According to DFT-LDA, MnP-type NiSi has a V/N of 11.6 Å3/atom. In experiments on it, the volume is 12.09 Å³/atom (diffraction).
At the DFT (r2SCAN) level, Mg2SeTe (R3m) shows a V/N of 29.8 Å3/atom.
At the DFT-LDA level, tetragonal PbTiO3 (P4mm) (+1.6% biaxial strain in the (110) plane) (remark: doubtful) shows an effective mass of electrons of 0.75 m_0.
According to DFT (PBEsol), cubic Ag (Fm3̄m, cubic) (remark: doubtful) has an electronic density of states near the Fermi level (within about 0.2 eV) of 0.277 states/eV per atom.